DFT results

crystal  symmetry  case  theory  remark  result  experimental value
Zn7S4Te3  R3m, rhombohedral  point defect Se_Te (site 1 of 3), 1 in 9  HSE  -  calculated width of the largest electronic gap close to EF 1.184 eV; calculated E_LUMO − E_HOMO 1.184 eV  -
CdMgS2  Pmc2_1, orthorhombic  neutral point defect Cd_i, 32-atom cell  LAK  -  calculated width of the largest electronic gap close to EF 1.507 eV; calculated E_LUMO − E_HOMO 1.507 eV  -
β-TaLi3O4  -  point defect Re_Ta, 1 in 4  r2SCAN+D3(BJ)-ATM  -  calculated width of the largest electronic gap close to EF 2.420 eV; calculated E_LUMO − E_HOMO 0.572 eV  undoped TaLi3O4 (C2/c): smallest direct gap 4.85 eV (diffuse reflectance)
SrGa2B2O7  Cmcm  N substituting for O (site 4 of 4), 3.57% N  HSE  -  calculated width of the largest electronic gap close to EF 2.545 eV; calculated E_LUMO − E_HOMO 2.545 eV; total spin magnetic moment of the cell 1 μB; largest on-site spin moment 0.492 μB  -
SrBeSbH  P3m1  Bi substituting for Sb, 1 in 9  DSH  -  calculated width of the largest electronic gap close to EF 2.063 eV; calculated E_LUMO − E_HOMO 2.063 eV  -
Cd2GeAs4  Pnma, orthorhombic  point defect Ga_As (3-fold site), 1 in 16  HISS  -  calculated width of the largest electronic gap close to EF 0.845 eV; calculated E_LUMO − E_HOMO 0.845 eV  -
Cu2CdGeTe4  I-42m  Mn substituting for Cu, 1 in 8  HSE  doubtful: the moment doesn't fit the electron count, so bands are partly filled on this k-mesh  calculated width of the largest electronic gap close to EF 0.492 eV; calculated E_LUMO − E_HOMO 0.000 eV; total spin magnetic moment of the cell 4.75 μB; largest on-site spin moment 4.549 μB  -
columbite-type SnO2  -  point defect Cd_Sn, 1 in 8  r²SCAN  -  calculated width of the largest electronic gap close to EF 1.514 eV; calculated E_LUMO − E_HOMO 0.158 eV  SnO2 (Pbcn): band gap 3.74 eV (film, optical transmission)